Calculations on trigonal PbSi3C3Sn (space group P3m1, #156) with r2SCAN+rVV10 yield a volume of 15.1 Å³ per atom.
Calculations on delafossite CuInO2 (space group R-3m, #166) (+0.5% equibiaxial strain in (10-10)) with DFT (PBEsol) yield a volume of 13.8 Å³ per atom. When unstrained CuInO2 (R-3m) is measured, the volume is 13.60 Å³/atom (diffraction).
With DFT (PBEsol), we obtain for Si7C (space group C2/m) a volume of 17.2 Å³ per atom.
Calculations on hexagonal NbMoSe4 (space group P-6m2, #187) (-0.75% equibiaxial strain in (0001)) with rev-vdW-DF2 yield a volume of 21.0 Å³ per atom.
With DFT (PBEsol), we obtain for tetragonal Mg3S2Se (space group I-4m2, #119) a volume of 23.7 Å³ per atom.
Calculations on cubic WNi2Cu (space group Fm-3m, #225) with DFT (PBE) yield a volume of 12.3 Å³ per atom.
Calculations on trigonal WMoS2Se2 (space group P3m1, #156) with r2SCAN+D3(BJ) yield a volume of 19.1 Å³ per atom.
With PET-OMat-S+D3(BJ) (machine-learned potential), we obtain for GeSi5N8 (space group I-4) (+0.8% biaxial strain in the (001) plane) a volume of 10.0 Å³ per atom.
Calculations on orthorhombic BaVO2S (space group Pmm2, #25) (+1.5% axial strain in the [010] direction) with DFT (PBEsol) yield a volume of 17.0 Å³ per atom.
With DFT (PBEsol), we obtain for Sr3Zr3In2C2 (space group P-4m2) a volume of 23.1 Å³ per atom.
Calculations on rhombohedral GaAl3O6 (space group R-3, #148) (-1% equibiaxial strain in (0001)) with DFT (PBEsol) yield a volume of 9.3 Å³ per atom.
Calculations on monoclinic Li5Cr2Fe5O12 (space group C2, #5) with PBE+U yield a volume of 9.6 Å³ per atom.